The (010) face of Zr3CN2 [Immm] (thickness t = 6.9 Å) was studied in r2SCAN, where its average DOS within approximately ±0.2 eV of the Fermi level equals 0.283 states/eV per atom. IrPtO4 [P-421m] was studied in SevenNet-0 (machine-learned potential), where its C44 equals 52.72 GPa. Within MACE-MPA-0 (machine-learned potential), a gold-for-cobalt substitution in Al6Co [I4/mmm] (site fraction 1/5) is found to have a substitution energy E_sub of 0.91 eV. Within rVV10, AlBN2 [Amm2] is found to have an average distance d_avg from Al to the 3 nearest atoms of 1.790 Å. A sheet of NbInP2Br2 was studied in PBEsol (remark: doubtful), where its EA equals 5.57 eV. Within PBE, a (001) film of FeSb2 (about 8 Å thick, with Cr for the outermost Fe) is found to have an average nearest-neighbor distance of 2.571 Å, a height difference Δz between the highest and lowest atoms of 6.992 Å and a distance from a substituted site to the nearest host atom in the film of 2.680 Å. Cd substituting for In (site 2 of 3) in ScIn3O6 [R3] (8.33% Cd) was studied in PBEsol, where its net spin magnetic moment per cell equals 0.998 Bohr magnetons and its maximum atom-resolved spin moment equals 0.100 Bohr magnetons. The (111) surface of L12 TiCo3 [Pm-3m] (10.2 Å film) was studied in r2SCAN (remark: doubtful), where its net spin moment equals 0.75 μB/atom. Within rSCAN, a sheet of AlCl3 [C2/m] (1-layer-thick film) (remark: doubtful) is found to have a direction-averaged hole mass mh (harmonic mean) of 1.910 m_e. When InS (β, orthorhombic) is measured, the smallest direct gap is 2.58 eV. Within HSE06@PBE, InS [P63/mmc] is found to have a calculated smallest direct gap of 1.487 eV. Within PBEsol, a phosphorus-for-sulfur substitution (next to 1 Cu and 3 Zn) in ZnCuS2 [P3m1] (biaxial ε∥ = +2% on (0001), 12.5% P) is found to have an a of 3.741 Å, a lattice parameter c of 6.068 Å, an average bond length at the dopant site (4 nearest neighbors) of 2.313 Å and a per-atom volume change ΔV/V0 of -0.319 %. Within PBEsol, ZrHf3Sn2Ba2O12 [Cm] is found to have a mean atomic volume of 14.3 Å^3/atom. The (11-20) face of SnTiSe [P3m1] (thickness t = 5.0 Å) was studied in PBE (remark: doubtful: it includes the strain energy of another functional's geometry), where its surface energy γ equals 0.62 J/m^2. MgZnSe2 [R3m] was studied in PBE, where its formation energy equals -0.97 eV atom⁻¹. Within PBE, the (11-20) surface of Cs2O [R-3m] (8.5 Å film) is found to have an ionization energy of 2.05 eV. Experimentally, the (0001) surface of Co (P63/mmc) has a work function of 5.1 eV (hcp, (0001) face, 300 K, photoemission). The (0001) face of hcp Co [P6_3/mmc] (thickness t = 7.9 Å) was studied in PBEsol, where its work function Φ equals 5.09 eV. When Al0.25Ga0.25In0.5P (alloy, F-43m) is measured, the band gap is 2.25 eV (disordered alloy, at direct-indirect crossover composition). AlIn2GaP4 [P-42m] was studied in r2SCAN, where its calculated energy band gap equals 1.58 eV. Within PBEsol, a tin-for-iron substitution in B2 FeCo [Pm-3m] (site fraction 1/16) is found to have a substitution energy E_sub of 0.29 eV. AlInPAs [R3m] was studied in SevenNet-l3i5 (machine-learned potential), where its mean atomic volume equals 24.7 Å^3/atom. Within PBE, HgCd3S4 [Pm] is found to have a formation energy of -0.54 eV atom⁻¹. Within PBE+D3(BJ), a sheet of SnGeSe4 [P2/m] (1-layer-thick film) is found to have a formation energy of -0.15 eV atom⁻¹. The (010) surface of TiTaSi4 [Amm2] (5.3 Å film) was studied in PW91, where its average DOS within approximately ±0.2 eV of the Fermi level equals 0.647 states/eV per atom. Experimentally, MoSSe (Janus 1H monolayer, P3m1) has an optical gap of 1.75 eV (monolayer, 77 K, photoluminescence). Within r2SCAN+D3(BJ)-ATM, a neutral S vacancy in MoSSe [Pnma] (24-atom cell) is found to have a calculated widest band gap in the vicinity of the Fermi level of 0.287 eV and a calculated E_LUMO − E_HOMO of 0.287 eV. A neutral vacancy on the gallium sublattice (site 2 of 3) in Ga8CoY2 [P4/mmm] (33-atom cell, chemical potentials of the pure elements) was studied in PBE, where its ΔEf equals 0.86 eV.